{"formula": "ZnTe(110) surface", "case": "8.7 Å film", "observed": "ionisation energy 5.76 eV ((110) face)", "xc": "DFT (PBE)", "ionization potential [eV]": 5.23}
{"formula": "BiSb3Se4Te2", "case": "2D sheet", "xc": "HSE06 hybrid DFT", "theoretical widest gap near the Fermi level [eV]": 1.305, "theoretical gap between filled and empty levels [eV]": 1.305}
{"formula": "SiGe2N4(010) surface", "sg": "P21/m, #11", "case": "6.0 Å film", "xc": "PET-OMat-S+D3(BJ) (machine-learned potential)", "surface energy [J/m2]": 2.41}
{"formula": "beta-Y2Si2O7", "sg": "C2/m", "case": "(110) surface, 10.8 Å film", "xc": "DFT-LDA", "remark": "doubtful: it includes the strain energy of another functional's geometry", "surface energy [J/m2]": 1.28}
{"formula": "AlH3(11-20) surface", "sg": "R-3c, #167", "case": "11.2 Å film", "xc": "PBE+D3", "remark": "doubtful: it includes the strain energy of another functional's geometry", "surface energy [J/m2]": 0.74}
{"formula": "Li2AgF6", "sg": "P42/mnm", "xc": "DFT (PBEsol)", "remark": "doubtful", "density of states within about 0.4 eV of the Fermi level [states/eV per atom]": 0.356}
{"formula": "FePt(11-20) surface", "sg": "R-3m, #166", "case": "5.4 Å film", "xc": "DFT (PBEsol)", "magnetic moment [μB/atom]": 1.68}
{"formula": "SbVSe4", "sg": "Imma, #74", "xc": "SevenNet-l3i5 (machine-learned potential)", "bulk modulus [GPa]": 31}
{"formula": "InGa3C3", "sg": "P-6m2, #187", "xc": "PET-OMat-S (machine-learned potential)", "remark": "without LO-TO splitting", "highest zone-center phonon [cm-1]": 608}
{"formula": "BN", "sg": "F-43m", "observed": "volume 5.91 Å³/atom (diffraction)", "xc": "DFT (PBEsol)", "volume [Å³/atom]": 5.9}
{"formula": "TiW", "sg": "Cmmm", "case": "(100) surface, 4.7 Å film", "xc": "DFT (PBE)", "density of states within about 0.2 eV of the Fermi level [states/eV per atom]": 1.027}
{"formula": "HfZrO4", "sg": "I41/a", "xc": "DFT (PBEsol)", "density [g/cm³]": 8.380, "mean distance to the nearest neighbour [Å]": 2.064, "lattice constant a [Å]": 5.057, "lattice constant c [Å]": 10.34, "mean distance from Zr to its 4 nearest neighbours [Å]": 2.073}
{"formula": "Zn6S5Se", "sg": "Cm, #8", "case": "P dopant on a S site (P_S) (site 1 of 5), 1 in 10", "xc": "r2SCAN+D4", "remark": "doubtful", "net spin moment of the cell [μB]": 0.226, "largest spin moment on one atom [μB]": 0.047}
{"formula": "ordered CdS0.5Se0.5(11-20) surface", "sg": "R-3m, #166", "case": "7.9 Å film", "xc": "DFT (PBEsol)", "theoretical band gap [eV]": 0.21}
{"formula": "TaWCo4", "sg": "P-6m2, #187", "xc": "DFT (PBEsol)", "formation energy [eV/atom]": -0.15}
{"formula": "LaYO3(11-20) surface", "sg": "P-3m1, #164", "case": "5.6 Å film", "xc": "HSE06 hybrid DFT", "remark": "doubtful: the cell's symmetry or starting geometry may have kept it from a lower structure", "theoretical band gap [eV]": 3.44}
{"formula": "chalcopyrite ZnGeP2", "sg": "I-42d", "case": "(110) surface, 5.8 Å film", "observed": "bulk ZnGeP2 (chalcopyrite, I-42d): band gap 2.2 eV (298 K)", "xc": "HSE06@PBE", "theoretical band gap [eV]": 0.91}
{"formula": "ferroelectric LiTaO3(11-20) surface", "case": "7.7 Å film", "xc": "DFT (PBEsol)", "surface energy [J/m2]": 1.45}
{"formula": "BeCdHgSe3", "sg": "P3m1", "case": "(11-20) surface, 6.1 Å film", "xc": "HSE06 hybrid DFT", "ionization potential [eV]": 6.25}
{"formula": "InSbSTe2", "sg": "R3m, #160", "case": "2D sheet, 1 layer", "xc": "PBE+D3(BJ)", "cleavage energy [J/m2]": 0.39}
{"formula": "HfZr", "sg": "P-6m2", "xc": "DFT (PBEsol)", "density of states within about 0.4 eV of the Fermi level [states/eV per atom]": 0.979}
{"formula": "WTe2", "sg": "R3m, #160", "case": "2D sheet, 3 layers", "xc": "rVV10", "remark": "doubtful", "ionization potential [eV]": 4.84}
{"formula": "In2AlN3", "sg": "Cm, #8", "xc": "r2SCAN+D3(BJ)-ATM", "volume [Å³/atom]": 13.6}
{"formula": "In2CTe", "sg": "R3m, #160", "case": "neutral In-on-Te antisite defect (In_Te), under -1% of biaxial strain in the (0001) plane (on the ordered crystal's own axes), 28-atom cell, from the pure elements", "xc": "SevenNet-0 (machine-learned potential)", "formation energy [eV]": 0.76}
{"formula": "GeSb2Se4(10-11) surface", "sg": "R-3m, #166", "case": "3.5 Å film", "xc": "r2SCAN meta-GGA", "density of states within about 0.2 eV of the Fermi level [states/eV per atom]": 0.359}
{"formula": "LaScO3", "sg": "C2/m, #12", "xc": "MACE-MPA-0+D3(BJ) (machine-learned potential)", "formation energy [eV/atom]": -3.65}
{"formula": "Hf2TiC3(010) surface", "sg": "Immm, #71", "case": "6.8 Å film", "xc": "WC", "density of states within about 0.2 eV of the Fermi level [states/eV per atom]": 0.168}
{"formula": "NiClI", "sg": "R3m, #160", "xc": "revPBE", "magnetic moment [μB/atom]": 0.67}
{"formula": "Ni2GaSb(100) surface", "sg": "Pmn21, #31", "case": "5.5 Å film", "xc": "DFT (PBEsol)", "mean distance to the nearest neighbour [Å]": 2.398, "distance between the film's outermost nuclei [Å]": 4.071, "shortest distance between two atoms [Å]": 2.352}
{"formula": "Ta2WMo2", "sg": "Cm", "xc": "EAM (force field)", "remark": "without LO-TO splitting", "highest zone-center phonon [cm-1]": 246}
{"formula": "SrFI", "sg": "P4/nmm", "xc": "PBE+D3(BJ)", "lowest optical phonon at the zone centre (negative if imaginary) [cm⁻¹]": 61.58}
{"formula": "PbSn", "sg": "R-3m", "case": "Ag substituting for Pb, 1 in 16", "xc": "PET-OMat-S (machine-learned potential)", "substitution energy [eV]": -0.04}